PBEsol gives CaRuRhP₂ in I4̄m2 a ρ(300 K) of 28 micro-ohm cm.
HSE06+D3(BJ) predicts that ordered In₀.₅Ga₀.₅S₀.₅Te₀.₅ in P3̄m1 has a formation energy per atom of -0.5 eV/atom.
PBEsol gives Ni₃In in Pm3̄m a D(E) averaged from about 0.4 eV below to about 0.4 eV above EF of 1.138 states/eV per atom, an electron spin polarization in an energy window around EF of -27.83 % and a maximum atom-resolved spin moment of 0.246 μB.
r2SCAN predicts that Sr2SnPbO6 in Cm has a mean atomic volume of 16 Å^3/atom.
PET-MAD-S 1.6 (machine-learned potential) predicts that Al₂TeSe₄ in I4/m (+2% biaxial strain in the (001) plane) has an isotropic average of the lattice thermal conductivity tensor at 300 K of 3.778 W/mK, a κ_lat ⊥ c at 300 K of 3.260 W/mK, a lattice contribution to the c-axis thermal conductivity at 300 K of 4.814 W/mK and a mean phonon thermal conductivity κph at 300 K, excluding phonon-isotope scattering of 3.856 W/mK.
PBEsol gives Pt₅Cu₄ in I4/mmm (remark: without LO-TO splitting) a highest optical phonon frequency at Γ of 202 cm^-1.
r2SCAN+D4 gives MgCdZnO₃ in P3̄m1 a softest optical mode frequency at q = 0 (negative if unstable) of 61.02 cm^-1, an orientationally averaged electronic relative permittivity εr,∞ of 4.423 and a directionally averaged long-wavelength refractive index of 2.103.
r2SCAN gives molybdenum diphosphide (MoP₂) in Cmc2₁ (+1% biaxial strain in the (100) plane) a distance from molybdenum to the furthest atom in its first coordination sphere of 2.537 Å and a strain along the (100) plane normal of -0.584 %.
PET-OMat-S (machine-learned potential) predicts that MgTe in R3m (+1% biaxial strain in the (0001) plane) has an energy relative to the unstrained structure of 1.245 meV atom⁻¹ and an avg. in-plane stress (+ = tension) of 0.583 GPa.
LDA predicts that PtS in P42/m (-0.75% biaxial strain in the (001) plane) has a mean atomic volume of 16 Å^3/atom. Measurements on unstrained PtS (P42/mmc) find a volume of 18.36 Å³/atom (diffraction).
HISS gives CuRh₃ in I4/mmm a Debye characteristic temperature from elastic data of 446.8 K.
PBEsol predicts that LaGa2Si2 in P-3m1 has a softest optical mode frequency at q = 0 (negative if unstable) of 84.78 cm^-1, an ab-plane electron-phonon resistivity at 300 K of 28.41 micro-ohm cm, a phonon-induced electrical resistivity in the c direction at 300 K of 65.08 micro-ohm cm, an EPC constant λ of 0.530 and a 300 K electron mean free path of 5.852 nm.